- In1 Rh1 Sb1(111) (F-43m, #216): r2SCAN (remark: on the In side of (111), O next to In and Rh, H to Rh) energy of H2O's fragments side by side in r2SCAN -0.39 eV
- Al1 Fe1 Nb1 (Cmcm, #63): r2SCAN root-mean-square Fermi velocity 1.65 10⁵ m/s, plasma frequency along a 2.20 eV, plasma frequency along b 1.80 eV, plasma frequency along c 2.31 eV
- O6 Sn1 Sr4 (R-3c, #167), pH: 7: a Pourbaix diagram (r²SCAN, with tabulated energies of ions and oxides) driving force to decompose in water at pH 7 and 1.23 V 0.66 eV per atom, share of its atoms other than O and H that dissolve or leave as gas at pH 7 and 1.23 V 80 %, volume of the solids with oxygen that it turns into at pH 7 and 1.23 V, over its own 0.2
- Hf1 N1 Ti1(130) (Cmmm, #65): r2SCAN work function 3.97 eV
- In2 Pd5 Pt5(311) (C2/m, #12): r2SCAN surface energy 1.46 J/m2
- N1 P2 Zr6(310) (C2/m, #12): RPBE adsorption energy of H by RPBE -1.21 eV, adsorption energy of OH by RPBE -2.098 eV, adsorption energy of H less that of OH by RPBE 0.89 eV
- ordered InAs<sub>0.2</sub>P<sub>0.8</sub>(210) (I-4, #82): r²SCAN+rVV10 surface energy 0.81 J/m2
- Ge4 O9 Ra1 (P321, #150): HSE06 theoretical least direct gap 5.00 eV, theoretical band gap with spin-orbit coupling 5.00 eV
- CuAlTeS (Cc), (010) surface: DD-RSH-CAM, as a correction to r²SCAN+rVV10 ionisation energy by DD-RSH-CAM 6.24 eV, electron affinity by DD-RSH-CAM 3.32 eV
- tetraindium tritelluride (Pnnm, #58): r2SCAN (remark: no self-trapped carrier was found) hole self-trapping energy 0.00 eV
- wurtzite indium antimonide, cadmium on the indium site (CdIn): a hydrogen-like model (on r²SCAN+rVV10's band mass) (remark: a hydrogen-like estimate) defect's deepest level, from the nearer band edge 0.03 eV, Cd's acceptor level above the valence-band top 0.03 eV
- Rb1 Te2 Y1 (P6<sub>3</sub>/mmc, #194): r2SCAN magnetic moment 0.00 μB/atom